Simulation summary

[DFT (PBEsol)] CoAlSi [P21/m], at 6 GPa: lowest optical phonon at the zone centre (negative if imaginary) = 183.2 cm⁻¹
[DFT (PBEsol)] As₂B₅N₃ [Amm2, #38]: volume = 10.8 Å³/atom
[HSE06 hybrid DFT] CdCu₂GeS₂Se₂ [Fmm2, #42]: lowest optical phonon at the zone centre (negative if imaginary) = 54.62 cm⁻¹
[TM] BaSrCrTaO6 [F-43m] (remark: not the ground state): volume = 12.7 Å³/atom
[r2SCAN meta-GGA] As₂RbTa [I4̄2d, #122] (remark: without LO-TO splitting): highest zone-center phonon frequency = 308 cm-1
[r²SCAN-L] RuY₄Zn₃ [P4/mmm, #123]: volume = 21.8 Å³/atom
[HSE06 hybrid DFT] Al₂InNP₂ [P3m1, #156], under 8 GPa pressure: theoretical band gap = 1.07 eV
[r²SCAN+D4] Ag2CdSiS4 [Pmn21], +1.6% biaxial strain in the (010) plane: volume = 22.2 Å³/atom
[MACE-MPA-0 (machine-learned potential)] Sc2O3 [P63/mmc]: volume = 12.5 Å³/atom; vs lab value: Sc2O3 (Ia-3): volume = 11.92 Å³/atom (diffraction)
[DFT (PBEsol)] K2NaBi [P63/mmc], -1% biaxial strain in the (0001) plane: theoretical band gap = 0.00 eV
[r²SCAN+D3(BJ)] GePbS₆Se₂Zr₂ [Cm, #8], (100)-plane biaxial strain: +1%: lowest optical phonon at the zone centre (negative if imaginary) = 30.27 cm⁻¹
[RPA@r²SCAN] L12 zirconium trialuminide: formation energy = -0.49 eV/atom; vs lab value: ZrAl3 (I4/mmm): formation enthalpy = -206 kJ/mol, or -0.535 eV per atom (at 298 K, by solution calorimetry)
[HSE06 hybrid DFT] BaAu2SnS2Se2 [C2], on the lattice of BaAg2SnS2Se2: theoretical smallest direct gap = 0.853 eV
[DFT (PBEsol)] Au₂RhY [P4/mmm, #123]: bulk modulus = 152 GPa
[r2SCAN meta-GGA] FeGaMnNi [F4̄3m, #216], under 10 GPa pressure (remark: without LO-TO splitting): highest zone-center phonon frequency = 294 cm-1
[DFT (PBEsol)] I₆NaRb₂Rh [P3̄m1, #164] (remark: doubtful): mean electron effective mass = 0.74 m_e